First-principles data

At the GGA-PBE level, ZrTiN2 [No. 123] shows an average volume per atom of 11 Å3/atom. At the PET-OMat-S (machine-learned potential) level, Sr2HgP2 [No. 72] shows an average volume per atom of 28 Å3/atom. At the MACE-MPA-0 (machine-learned potential) level, zinc aluminate spinel [No. 227] shows an average volume per atom of 10 Å3/atom. Experimentally, it has a volume of 9.44 Å³/atom (diffraction). At the GGA-PBEsol level, rock salt zirconium mononitride [No. 225] shows an average volume per atom of 12 Å3/atom. When it is measured, the volume is 11.99 Å³/atom (diffraction). At the PBE+D3(BJ) level, Bi4Sb2Te9 [C2/m] shows an average volume per atom of 33 Å3/atom. According to EAM (force field), Mo2Al [Fm-3m] has an average volume per atom of 19 Å3/atom. At the GGA-PBEsol level, GaP [R-3m] shows an average volume per atom of 20 Å3/atom. When GaP (F-43m) is measured, the volume is 20.24 Å³/atom (diffraction). At the optB88-vdW level, CaGa2 [No. 194] shows an average volume per atom of 22 Å3/atom. According to PET-OMat-S (machine-learned potential), Al3InN4 [No. 221] has an average volume per atom of 10 Å3/atom. At the PET-MAD-S 1.6 (machine-learned potential) level, Rb2NiTe2 [No. 71] shows an average volume per atom of 34 Å3/atom. At the GGA-PBE level, In3Ga3Al2N8 [No. 8] ((100) in-plane biaxial strain of -1.5%) shows an average volume per atom of 13 Å3/atom. At the PET-OMAD-S (machine-learned potential) level, Tl2BrI [No. 123] shows an average volume per atom of 38 Å3/atom. According to GGA-PBEsol, Cu2InScO4 [P-3m1] has an average volume per atom of 13 Å3/atom. According to PET-OMAD-S+D3(BJ) (machine-learned potential), PbBi2Nb2O9 [I4/mmm] (at 8 GPa) has an average volume per atom of 12 Å3/atom. Experiment gives PbBi2Nb2O9 (I4/mmm) at ambient pressure a volume of 13.78 Å³/atom (diffraction). At the GGA-PBE level, InAgTe2 [No. 113] ((100) in-plane biaxial strain of +3%) shows an average volume per atom of 31 Å3/atom. In the lab, unstrained InAgTe2 (I-42d) shows a volume of 33.02 Å³/atom (diffraction). According to AM05, LuAuGe [No. 186] has an average volume per atom of 19 Å3/atom. Measurements on LuAuGe (P63mc) find a volume of 19.68 Å³/atom (diffraction). At the SevenNet-l3i5 (machine-learned potential) level, GeZrO4 [No. 11] (-1% strain applied along the [010] axis) shows an average volume per atom of 12 Å3/atom. In the lab, unstrained GeZrO4 (I41/a) shows a volume of 10.41 Å³/atom (diffraction). At the r2SCAN meta-GGA level, Ni3Si (trinickel silicide) [No. 221] (under an applied pressure of 10 GPa) shows an average volume per atom of 10 Å3/atom. At the Stillinger-Weber (force field) level, CdHgTe2 [No. 156] ((0001) in-plane biaxial strain of +1.5%) shows an average volume per atom of 34 Å3/atom. According to PBE+U, Ce3ZrO8 [No. 123] (initial space group P-4m2) has an average volume per atom of 13 Å3/atom. At the GGA-PBEsol level, HfVS4 [P-4m2] shows an average volume per atom of 18 Å3/atom. According to rev-vdW-DF2, Sn4C3Ge [P3m1] (at 8 GPa) has an average volume per atom of 18 Å3/atom. At the GGA-PBE level, Ga5AlPAs5 [No. 6] shows an average volume per atom of 23 Å3/atom. According to MACE-MPA-0+D3(BJ) (machine-learned potential), Zn3Se2S [No. 36] has an average volume per atom of 22 Å3/atom.